KNa2YCl6 in R3, -3% biaxial strain in the (0001) plane
functional: MACE-MPA-0 (machine-learned potential)
volume: 28.7 Å³/atom

CSe2 in Pbcn, at 6 GPa
functional: rVV10
remark: doubtful
hole mass (harmonic mean over directions): 0.349 m_e

Fe2Pd5Ni3 in C2/m
functional: MVS
density of states within about 0.2 eV of the Fermi level: 0.890 states/eV per atom
spin polarisation near the Fermi level: -71.56 %
largest spin moment on one atom: 3.270 μB

Ba2CoCuN in P4/mmm
functional: MACE-MPA-0 (machine-learned potential)
formation energy: -0.19 eV/atom

YPdAl5 in P4/mmm, -0.5% uniaxial strain along [100]
functional: HISS+SOC
density of states within about 0.2 eV of the Fermi level: 0.255 states/eV per atom

CrCu3 in Pm-3m, on the lattice of CrIr3
functional: DFT-PBEsol
net magnetic moment: 1.06 μB/atom

Na2Nb2Se3S in P3m1
functional: DFT-PBEsol
lowest optical phonon at the zone centre (negative if imaginary): 42.32 cm⁻¹

Rb2NaNF6 in Fm-3m
functional: DFT-PBEsol
formation energy: -1.61 eV/atom

Ti2ZnO in Cmcm
functional: DFT-r2SCAN
density of states within about 0.2 eV of the Fermi level: 0.680 states/eV per atom

Ge2Cu3ZnO6 in P4mm, on the lattice of Ge2Sn3ZnO6
functional: rVV10
remark: doubtful
net magnetic moment: 0.05 μB/atom

In4Al3N2Sb5 in R3m
functional: DFT (LDA)
remark: doubtful: it includes the strain energy of another functional's geometry
formation energy: 0.04 eV/atom

Rb2Au6SnPb in R3m
functional: DFT-r2SCAN
formation energy: -0.22 eV/atom

HfAuCu4 in F-43m
functional: DFT-HSE06
remark: doubtful: it includes the strain energy of another functional's geometry
formation energy: -0.25 eV/atom

Rb2SrCaAsP in Pm, +1.5% uniaxial strain along [100]
functional: DFT-r2SCAN
hole mass (harmonic mean over directions): 1.171 m_e
energy relative to the unstrained cell: 0.625 meV/atom
uniaxial stress, positive in tension: 0.398 GPa

TaTi5Fe2 in P-4m2
functional: DFT-PBEsol
lattice constant a: 4.805 Å
lattice constant c: 5.038 Å
density: 7.596 g/cm³
mean distance to the nearest neighbour: 2.500 Å

Ba2ZnS3 in Pnma, -0.8% biaxial strain in the (001) plane
functional: DFT-HSE06
volume: 26.6 Å³/atom
measured: unstrained Ba2ZnS3 (Pnma): volume 26.74 Å³/atom (diffraction)

CsCrP2S7 in C2
functional: LDA+U
net magnetic moment: 0.27 μB/atom

Li10SnP2S12 in P4_2mc
functional: HSE12s
mean electron effective mass: 0.44 m_e

Na2SnBrI3 in I4mm, at 6 GPa
functional: DFT-HSE06
change in volume: -23.29 %

Pb2FeNbO6 in Fm-3m
functional: MVS
remark: not the ground state
net magnetic moment: 0.50 μB/atom

FeAl2 in Fddd
functional: WC
computed smallest direct gap: 0.737 eV

Cd3Zn2Se3Te2 in Cm, -1.5% uniaxial strain along [100]
functional: DFT-PBEsol
computed smallest direct gap: 0.449 eV

RuCo3Al4 in P4/mmm
functional: DFT-HSE06
computed band gap: 0.00 eV

ordered Hf0.2Ti0.8C in R-3m, -1.5% uniaxial strain along [11-20]
functional: PET-OMat-S (machine-learned potential)
volume: 10.6 Å³/atom

Sr2WTiO6 in C2/m
functional: PBEsol+DMFT
largest lasting moment of a d shell in the paramagnet: 0.096 μB
largest instantaneous moment of a d shell: 1.306 μB
mass enhancement of the quasiparticles: 1.067

Li2ThBi2 in P-3m1, at 3 GPa
functional: DFT-r2SCAN
hole mass (harmonic mean over directions): 0.285 m_e

TaCu in Pm-3m
functional: DFT-PBEsol
remark: doubtful
mean Fermi velocity: 3.536 10⁵ m/s

alpha-N in Pa-3, +0.75% shear strain between [001] and [110]
functional: HSE06+D3(BJ)
mean electron effective mass: 1.55 m_e

CsH5P2O8 in P-1
functional: DFT-HSE06
computed smallest direct gap: 7.698 eV

Cs2Hg2Br2I3Cl in Pm, +1.6% uniaxial strain along [001], other dimensions held
functional: SOGGA
remark: doubtful: the cell may not be fully relaxed
computed smallest direct gap: 2.152 eV

Pd2ZrPb3 in Fmm2
functional: optPBE-vdW
density of states within about 0.2 eV of the Fermi level: 0.653 states/eV per atom

CdGa7 in Fm-3m
functional: GAM
remark: without LO-TO splitting
highest zone-center phonon frequency: 194 cm-1